Calculated properties

DFT (r2SCAN) gives GeSiO4 (P2) a density of 3.489 g/cm3, a mean NN distance of 1.651 Å, a cell length a of 5.529 Å, a lattice parameter b of 4.951 Å, a c of 8.592 Å and a lattice parameter β (conventional cell) of 90.07 degrees.
DFT-PBEsol predicts that HfTaSi2 (Cmmm) has an electronic density of states near the Fermi level (within about 0.2 eV) of 0.487 states/eV per atom.
CHGNet 0.3.0 (machine-learned potential) gives Ta2O5 (Pmmn, orthorhombic) (+0.75% biaxial strain in the (010) plane) a strain energy Es of 1.444 meV per atom and an average in-plane stress (tensile positive) of 2.028 GPa.
Experimentally, SiO2 (P3221) has a volume of 12.58 Å³/atom (diffraction). MACE-MPA-0 (machine-learned potential) gives low quartz (SiO2) a mean atomic volume of 13 A^3/atom.
DFT-PBEsol predicts that KVAs (P4/nmm) has a density of 3.406 g/cm3, a mean NN distance of 2.729 Å, a cell length a of 3.845 Å, a c of 10.88 Å and a mean distance d_avg of the 4 nearest atoms from the V site of 2.486 Å.
DFT-PBE gives Pb2LaTaO6 (Pmm2) (at 1.5 GPa) a theoretical smallest direct gap of 2.111 eV.
WC predicts that RbAgF3 (Pm-3m, cubic) (started as I4/mcm) (remark: doubtful: it includes the strain energy of another functional's geometry) has a ΔE relative to Pm-3m of -0.65 meV per atom.
WC gives Al2PAs (P-4m2, tetragonal) (+4.5% shear strain between [001] and [110]) a theoretical bandgap energy of 1.1 eV.
DFT (r2SCAN) gives L21 MnPt2Al (on the lattice of MnAu2Al) an electronic density of states near the Fermi level (within about 0.2 eV) of 0.433 states/eV per atom, a mean magnitude of the group velocity on the Fermi surface of 8.059 10⁵ m/s, a spin polarization near the Fermi level of -15.51 % and a maximum local spin moment of 4.123 μB.
vdW-DF gives CaZrCSe (P3m1, trigonal) a mean atomic volume of 27 A^3/atom.
DFT-PBEsol gives a nanosheet of PtZrSSe3 a cell length a of 3.680 Å, a lattice parameter b of 6.023 Å, a mean NN distance of 2.503 Å, a thickness d from the bottommost to the topmost atom of 3.314 Å, a shortest Zr–neighbor distance in the first coordination shell of 2.491 Å and a distance from Zr to its farthest first-shell neighbor of 2.778 Å.
PW91 predicts that CrMnSeTe (P3m1, trigonal) (on the lattice of CrFeSeTe) has a magnetic moment per atom of 1.6 μ_B/atom.
hybrid DFT (HSE06) predicts that Sn2SSe3 (P-3m1, trigonal) (on the lattice of Mo2SSe3) has a theoretical bandgap energy of 0.0 eV.
rSCAN predicts that Au2CuInSn4 (Pmn2_1, orthorhombic) (at 1 GPa) has a theoretical bandgap energy of 0.0 eV.
DFT (LDA) gives ThCo2Ge2 (P4/nmm, tetragonal) (spins alternating (110) planes) (remark: doubtful) a magnetic moment per atom of 0.0 μ_B/atom.
DFT-PBE gives TaReS4 (P-6m2) (remark: doubtful: it includes the strain energy of another functional's geometry) a formation energy per atom of -0.7 eV/atom.
DFT (r2SCAN) gives MnSnTa2O8 (C2/m) (no spin) a theoretical bandgap energy of 0.0 eV.
PBE+D3(BJ) gives HfSSe (P3m1, trigonal) (-1.5% uniaxial strain along [1-100]) an average transverse strain of 0.265 %.
PET-OMat-S (machine-learned potential) gives Ti2MnFe (P4/mmm) a B0 of 173 GPa.
Measurements on unstrained WO3 (P21/c) find an electron mass of 0.9 m_e (298 K, approximate value). rVV10 gives cubic WO3 (+0.75% biaxial strain in the (110) plane) (remark: doubtful) a conduction-band effective mass of 0.25 m₀.
DFT-PBEsol gives PdCo2Ni (Pmm2) an electronic density of states near the Fermi level (within about 0.2 eV) of 1.042 states/eV per atom, a mean magnitude of the group velocity on the Fermi surface of 2.769 10⁵ m/s, a spin polarization near the Fermi level of -71.28 % and a maximum local spin moment of 1.922 μB.
PET-OMat-S (machine-learned potential) gives Ti3Sn (Fm-3m, cubic) a mean atomic volume of 18 A^3/atom.
DFT-PBE predicts that Sr3Ti2SnO9 (P4/mmm, tetragonal) (+2.4% uniaxial strain along [100], other dimensions held) has a conduction-band effective mass of 0.67 m₀.
In the lab, WSeS (P3m1) shows an optical gap of 1.89 eV (film, 1 layer, 4 K, reflectance contrast and photoluminescence). DFT (LDA) predicts that WSeS (P-6m2, hexagonal) (-2.25% uniaxial strain along [11-20]) has a theoretical bandgap energy of 0.5 eV.
DFT-PBE gives PrMn2CoAl2 (Pmma, orthorhombic) a formation energy per atom of -0.1 eV/atom.
DFT (LDA) predicts that NaAlSSe (R3m, rhombohedral) (on the lattice of AgAlSSe) (remark: without LO-TO splitting) has a maximum zone-center phonon frequency (no LO-TO splitting) of 601 cm^-1.
Experimentally, unstrained ReNCl4 (I4) has a = 8.267, c = 4.051 Å (crystal structure determination). r2SCAN+rVV10 gives ReNCl4 (I4, tetragonal) (+0.8% uniaxial strain along [001]) a cell length a of 8.167 Å, a c of 4.047 Å, a density of 4.208 g/cm3, a mean NN distance of 2.087 Å, a shortest Re–neighbor distance in the first coordination shell of 1.675 Å and a distance from Re to its farthest first-shell neighbor of 1.675 Å.
DFT-PBEsol gives Ba2SrHf3O9 (Cmmm, orthorhombic) a theoretical smallest direct gap of 3.769 eV.
GFN1-xTB (tight binding) predicts that CSi2N4 (P2_1/m, monoclinic) (+2% uniaxial strain along [010]) has a frequency of the lowest Γ-point optical mode (negative values denote imaginary frequencies) of 153.6 cm^-1.
rev-vdW-DF2 predicts that WMoS2Te2 (P-6m2, hexagonal) (-4.5% uniaxial strain along [1-100]) (remark: without LO-TO splitting) has a maximum zone-center phonon frequency (no LO-TO splitting) of 405 cm^-1.
LAK gives InB3O6 (C2) an orientationally averaged effective hole mass (harmonic average) of 2.646 m₀.
DFT-PBEsol predicts that Li2FeNi3O8 (R-3m, rhombohedral) (+3% uniaxial strain along [0001]) (remark: doubtful) has a theoretical bandgap energy of 0.0 eV.